Computed values

Crystal  Symmetry  System  Method  Remark  VBM depth below vacuum [eV]  experiment
tungsten titanium oxide WTiO4  No. 44  (100)-oriented surface, thickness t = 8.0 Å  revPBE  -  3.1  -
B3 AlP  -  (110)-oriented surface, thickness t = 7.8 Å  PBE+D3(BJ)  -  5.8  -
ordered Sn0.5Ge0.5S  No. 26  2D form, 3 layers thick  LDA  doubtful  3.8  -
beta-InSe  No. 194  2D form, 3 layers thick  HSE06@PBE  -  5.9  -
WZ GaAs  -  (10-10)-oriented surface, thickness t = 6.9 Å  LDA  -  5.0  GaAs (phase not stated): ionisation energy = 5.47 eV (photothreshold)
Ge3STe2  Cm  (010) surface, 6.1 Å film  PBE  -  4.6  -
ordered InP0.5As0.5  No. 122  (110)-oriented surface, thickness t = 17.2 Å  r2SCAN  -  5.2  -
monoclinic InGaO3  No. 12  (100)-oriented surface, thickness t = 12.7 Å  PBE  -  6.7  -
indium aluminum sulfide InAlS3  No. 8  2D form, 2 layers thick  PBE+D3(BJ)  doubtful  6.5  -
YSc2InAlN5  No. 44  (010)-oriented surface, thickness t = 9.2 Å  HSE06  -  4.4  -
gamma-HAlO2  No. 36  2D form, 3 layers thick  HSE06@PBE  -  7.1  -
AlN  Fm-3m  (110) surface, 21.5 Å film  PBE  -  4.5  AlN (P63mc): ionisation energy = 9.5 eV (air-exposed epitaxial film, unchanged after sputter and anneal, synchrotron ARUPS)
monoclinic HfO2  No. 14  (001)-oriented surface, thickness t = 13.2 Å  PBE  -  7.0  -
chalcopyrite MgSiN2  -  (110)-oriented surface, thickness t = 6.5 Å  PW91  -  5.3  -
zinc-blende FeN  F-43m  (110) surface, 5.9 Å film  LDA  doubtful  5.4  -
Ga5P2As2Sb  No. 160  (11-20)-oriented surface, thickness t = 8.1 Å  PBE  -  5.0  -
Zn-Bi compound ZnBi  No. 61  (001)-oriented surface, thickness t = 8.3 Å  revPBE+D3(BJ)  -  4.0  -
Zn3SSeTe  No. 8  (010)-oriented surface, thickness t = 6.1 Å  PBE+D3(BJ)  -  5.6  -
ordered In0.5Ga0.5N  No. 8  (010)-oriented surface, thickness t = 8.5 Å  r2SCAN  -  5.7  -
ordered In0.5Ga0.5Se  No. 156  2D form, 4 layers thick  HSE06@PBE  -  5.7  -
3R-WS2  -  2D form, 2 layers thick  PBE+D3(BJ)  doubtful  5.3  WS2 (R3m): ionisation energy = 5.74 eV (film, 1 layer)
indium bromide InBr  No. 63  2D form, 2 layers thick  HSE06@PBE  -  4.7  -
Ge2Si  No. 12  (100)-oriented surface, hydrogen-terminated film, 5.9 Å thick  r2SCAN  -  4.7  -
chalcopyrite CuInS2  No. 122  (110)-oriented surface, thickness t = 7.8 Å  PBE  -  5.1  CuInS2 (I-42d): ionisation energy = 5.05 eV
α-quartz SiO2  P3221  (0001) surface, 7.4 Å film  LDA  -  8.7  SiO2 (amorphous): ionisation energy = 9.4 eV
galena (PbS)  -  (001)-oriented surface, thickness t = 14.8 Å  PBEsol  -  4.3  PbS (Fm-3m): ionisation energy = 5 eV (photoemission threshold)
GaBAs2  No. 160  (11-20)-oriented surface, thickness t = 3.7 Å  RPBE  -  5.4  -
Sn3S2Se3Te  -  2D form  PBE+D3  -  5.4  -
SbAsO4  -  Cl substituting for O (site 3 of 3) in a sheet, 1 in 16  PBEsol+D3  doubtful  5.2  -
Mg2AsCl  R3m  (11-20) surface, 4.4 Å film  LAK  -  5.6  -
ordered Sc0.75In0.25N  No. 123  (110)-oriented surface, thickness t = 6.8 Å  PBE  -  3.9  -
rhombohedral GeSe  R3m  (11-20) surface, 3.9 Å film  PBEsol  -  4.9  GeSe (orthorhombic (GeS-type, Pnma)): ionisation energy = 5.47 eV (photoemission)